DFT results

InP, under biaxial strain of +2% in the (001) plane / DFT (PBEsol) (remark: without LO-TO splitting) / highest zone-center phonon frequency 293 cm⁻¹ [measured: unstrained InP (zinc blende, F-43m): highest zone-centre phonon 302 cm⁻¹ (confocal micro-Raman)]
B₃NSb₂ in P3m1, trigonal / DFT (PBE) / volume 15 Å³ per atom
WC-type CrC in P6̄m2, hexagonal, under biaxial strain of -3% in the (0001) plane / DFT (PBE) (remark: without LO-TO splitting) / highest zone-center phonon frequency 628 cm⁻¹
Ge₃N₄ in I4̄3d, cubic / DFT (PBEsol) / lowest optical phonon at the zone centre (negative if imaginary) 143.5 cm⁻¹ / mean electronic relative permittivity 5.821 / long-wavelength refractive index (mean over directions) 2.413 / birefringence (extraordinary less ordinary index) 0.000 [measured: Ge3N4 (Fd-3m): refractive index 2.4 (Brillouin scattering combined with laser ultrasonics)]